Simulation summary

[r2SCAN] ReO3-type ScF3: lattice constant a = 4.042 Å; vs lab value: a = 4.01 Å (cubic, A-site-vacant perovskite)
[PBEsol] Ba2MgInGe2 [Pmm2], Cd substituting for Mg, 1 in 4: lattice constant a = 4.605 Å, lattice constant b = 4.948 Å, lattice constant c = 7.960 Å, mean distance from the doped site to its 3 nearest neighbours = 2.639 Å, change in volume per atom = -0.193 %
[PBE] B20 RuSi, Re_Ru center, with 25% rhenium: lattice constant a = 4.750 Å, mean distance from the doped site to its 13 nearest neighbours = 2.720 Å, change in volume per atom = 1.077 %
[PBEsol] PtBiSb [R3, rhombohedral]: lattice constant a = 9.314 Å, lattice constant c = 11.44 Å
[PBE] CoNiCu2 [Cm, monoclinic], Al_Co center (next to 2 Co, 5 Cu and 5 Ni), 1-in-6 replacement: lattice constant a = 8.427 Å, lattice constant b = 2.516 Å, lattice constant c = 8.800 Å, mean distance from the doped site to its 12 nearest neighbours = 2.550 Å, change in volume per atom = 0.836 %
[r2SCAN] rock-salt SnAs [Fm-3m, cubic], Sb_As center, with 3.7% antimony: lattice constant a = 5.768 Å, mean distance from the doped site to its 6 nearest neighbours = 2.980 Å, change in volume per atom = 0.908 %
[PBEsol] FeB-type HfSi [Pnma]: lattice constant a = 6.842 Å, lattice constant b = 3.765 Å, lattice constant c = 5.210 Å, density = 10.22 g/cm³, mean distance to the nearest neighbour = 2.572 Å, shortest distance between two atoms = 2.455 Å; vs lab value: a = 6.889, b = 3.772, c = 5.223 Å (diffraction, on the paper's own axes), density 10.27 g/cm³ (FeB type)
[r2SCAN] ZrCuSiAs [P4/nmm], P substituting for As, 1 in 8: lattice constant a = 3.643 Å, lattice constant c = 9.683 Å, mean distance from the doped site to its 8 nearest neighbours = 2.576 Å, change in volume per atom = -0.740 %
[PBEsol] Cd5STe4 [R3m]: lattice constant a = 4.505 Å, lattice constant c = 55.20 Å, density = 5.672 g/cm³, mean distance to the nearest neighbour = 2.726 Å, shortest distance between two atoms = 2.527 Å
[PBE+D3(BJ)] 2H-SnS2 [P-3m1, trigonal]: lattice constant a = 3.667 Å, lattice constant c = 5.800 Å; vs lab value: a = 3.652, c = 5.902 Å (single crystal, vapor transport, 5% excess sulfur, X-ray diffraction)
[PBEsol] TaNbCN [P3m1], S substituting for N, 1 in 9: lattice constant a = 2.999 Å, lattice constant c = 5.758 Å, mean distance from the doped site to its 6 nearest neighbours = 2.370 Å, change in volume per atom = 2.379 %
[PBEsol] LaAg2 [Imma, orthorhombic], Cd_Ag center, 1-in-16 replacement: lattice constant a = 4.793 Å, lattice constant b = 7.156 Å, lattice constant c = 8.182 Å, mean distance from the doped site to its 10 nearest neighbours = 3.137 Å, change in volume per atom = 0.581 %